{"formula": "Sb2SeS2", "sg": "R-3m", "xc": "G0W0 with spin-orbit coupling", "calculated VBM–CBM gap [eV]": 0.70, "lab value": "Sb2SeS2 (alloy, Pnma): band gap = 1.42 eV (film, optical transmission)"}
{"formula": "TiW2C2", "sg": "R-3m", "case": "dilute Cu impurity", "xc": "r2SCAN meta-GGA", "solution energy of Cu [eV]": 1.86, "Cu dissolution enthalpy under solute-saturated conditions [eV]": 1.86, "misfit volume of Cu [Å^3]": -1.1, "change in heat of solution ΔH_sol on going from the elemental reference to saturation [eV]": 0.00}
{"formula": "CaZn11", "sg": "I41/amd", "case": "slab: large", "xc": "RPBE", "remark": "relaxed again to a volume 9% larger than its try's", "ΔE_H (RPBE) [eV]": 0.04, "adsorption energy of CO calculated with the RPBE functional [eV]": -0.35, "RPBE-calculated ΔE_ads(H) − ΔE_ads(CO) [eV]": 0.39}
{"formula": "NaCuI2", "sg": "P3m1", "xc": "r2SCAN meta-GGA", "density [g/cm^3]": 4.60, "formation energy with respect to competing phases [meV/atom]": 83, "E_coh per atom [eV per atom]": 2.64}
{"formula": "CoTa2F12·2H2O", "sg": "P-1", "xc": "r²SCAN+U+rVV10", "calculated VBM–CBM gap [eV]": 4.02}
{"formula": "TaRu2Al2 (001) surface", "sg": "I4/mmm", "case": "sites: 1", "xc": "RPA, on RPBE's structures", "H adsorption energy (RPA) [eV]": -0.55, "CO adsorption energy (RPA) [eV]": -1.16, "RPA relative adsorption energy E_ad(H) − E_ad(CO) [eV]": 0.61}
{"formula": "Ti2RuIr", "sg": "P4/mmm", "case": "(211) surface", "xc": "r2SCAN meta-GGA", "workfunction [eV]": 3.98}
{"formula": "Zr2Au2N", "sg": "R-3m", "case": "(0001) surface", "xc": "r2SCAN meta-GGA", "workfunction [eV]": 3.74}
{"formula": "Zr4SnB2N2", "sg": "P3m1", "xc": "r2SCAN meta-GGA", "atomic volume [Å³ per atom]": 13.7}
{"formula": "Sr7MgBi4I4", "sg": "Pc", "xc": "r²SCAN+rVV10", "atomic volume [Å³ per atom]": 39.3}
{"formula": "Y4NiS3", "sg": "P2/c", "xc": "r2SCAN meta-GGA", "rigidity modulus [GPa]": 47, "modulus of elasticity [GPa]": 119}
{"formula": "Cu3Sb2Te3", "sg": "Pmmn", "xc": "r2SCAN meta-GGA", "atomic volume [Å³ per atom]": 27.4}